Computed values

Ti₂ZrAl₅ (#139)
functional: EAM (force field)
bulk modulus: 75 GPa

Ti₅Ru₃ (#123)
functional: vdW-DF3-opt1
volume: 14.7 Å³ per atom

KAuO2 (C2/m)
functional: DFT (PBEsol)
electron effective mass: 0.84 electron masses

YLiSe₂ (#164)
functional: DFT (PBEsol)
remark: without LO-TO splitting
highest zone-center phonon: 340 cm⁻¹

MgZn5S3Se3 (P3m1), -1.2% biaxial strain in the (0001) plane
functional: OFR2
volume: 21.0 Å³ per atom

Ir₂RhAl₃ (#65), +2% isotropic strain within the (001) plane
functional: DFT (r2SCAN)
remark: without LO-TO splitting
highest zone-center phonon: 349 cm⁻¹

Hg₄STe₃ (#156)
functional: DFT (r2SCAN)
density: 7.633 g/cm³
mean distance to the nearest neighbour: 2.741 Å
lattice constant a: 4.536 Å
lattice constant c: 14.86 Å
mean distance from the Hg site to its 4 nearest neighbours: 2.784 Å

CuAgB₂S₄ (#82)
functional: DFT (PBEsol)
longitudinal speed of sound in a polycrystal: 6.286 km/s
transverse speed of sound in a polycrystal: 3.225 km/s
elastic Debye temperature: 438.6 K

CaMgSn (#129)
functional: hybrid DFT (HSE06)
calculated band gap: 0.16 eV

TaWN (#157)
functional: rSCAN
density of states within about 0.2 eV of the Fermi level: 0.451 states/eV per atom

CsRbNaP (P63mc)
functional: rSCAN
remark: doubtful
hole mass (harmonic mean over directions): 1.318 m_e

TaGe (#63), with the lattice vectors of HfGe
functional: MS-B86bl
density of states within about 0.2 eV of the Fermi level: 0.683 states/eV per atom

MgCd₄Se₅ (#82)
functional: DFT (r2SCAN)
electron effective mass: 0.13 electron masses

Sr3TiAl2O9 (P-3m1), +1% biaxial strain in the (0001) plane, other dimensions held
functional: rSCAN
calculated band gap: 0.00 eV

TiRh₇ (#225)
functional: GFN1-xTB (tight binding)
volume: 14.2 Å³ per atom

KBiS₂ (potassium bismuth sulfide) (#160), under an applied pressure of 3 GPa
functional: hybrid DFT (HSE06)
calculated smallest direct gap: 2.380 eV
experiment: KBiS2 (alloy, Fm-3m) at ambient pressure: band gap = 1.23 eV (diffuse reflectance)